According to GGA-PBEsol, trirutile MgBi2O6 has a wavenumber of the lowest-lying optical phonon at the Brillouin zone centre (negative if imaginary) of 65.08 cm^-1. According to LDA, Hf3Sb2 [R-3m] has a volume of 22.7 Å^3/atom. According to PET-OMat-S (machine-learned potential), In2Al2As3Sb [Pmm2] (remark: without LO-TO splitting) has a maximum zone-center phonon frequency (no LO-TO splitting) of 337 cm^-1. At the PET-OMAD-S (machine-learned potential) level, Al2ZnGeN4 [I-4] shows a wavenumber of the lowest-lying optical phonon at the Brillouin zone centre (negative if imaginary) of 188.6 cm^-1. At the evGW@r2SCAN level, In3Ga2P2Sb3 [C2] (+0.8% biaxial strain in the (010) plane) shows a computed Eg (direct) of 0.836 eV. At the CAM-B3LYP level, Cd6SeS3Te2 [C2] shows a computed Eg (direct) of 4.083 eV. At the HSE06 level, In2AlP2As [P3m1] ((0001)-plane biaxial strain: +0.5%) shows a computed E_gap of 1.79 eV. According to PBEsol+SOC, Mn2CoGa [F-43m] has a net spin moment of 1.82 μB per atom. Measurements on it find a saturation moment per atom of 0.525 μB (5 K, magnetometry). According to r²SCAN, Cs4KCuO2S [P4/mmm] (remark: doubtful) has a mean electronic dielectric constant ε∞ of 3.258 and a polarization-averaged long-wavelength refractive index of 1.805. At the r²SCAN level, Fe2CoPt3 [P2/m] shows a formation enthalpy of -0.29 eV/atom. According to r²SCAN, ZrNiCuAl [F-43m] ((001)-plane biaxial strain: +1.5%) has a ρ_calc of 6.818 g/cm3, an avg. NN distance rNN of 2.670 angstrom, a minimum distance from Cu to its nearest neighbors of 2.670 angstrom, a distance from copper to the furthest atom in its first coordination sphere of 2.670 angstrom and an out-of-plane strain ε⊥ for the (001) orientation of -1.730 %. According to HSE06, LaCuP [I41md] (keeping the LaRhP lattice) has a density of states within about 0.2 eV of the Fermi energy of 0.533 states/eV per atom. At the GGA-PBEsol level, TlAuI2 [C2/m] shows a formation enthalpy of -0.41 eV/atom. At the HSE06 level, TaPdCu4 [F-43m] (remark: doubtful: it includes the strain energy of another functional's geometry) shows a formation enthalpy of -0.08 eV/atom. At the SevenNet-0 (machine-learned potential) level, InAlN2 [R-3m] (under an applied pressure of 10 GPa) shows a volume of 10.1 Å^3/atom. At the OFR2 level, Ti2SnN [R3m] shows a volume of 14.1 Å^3/atom.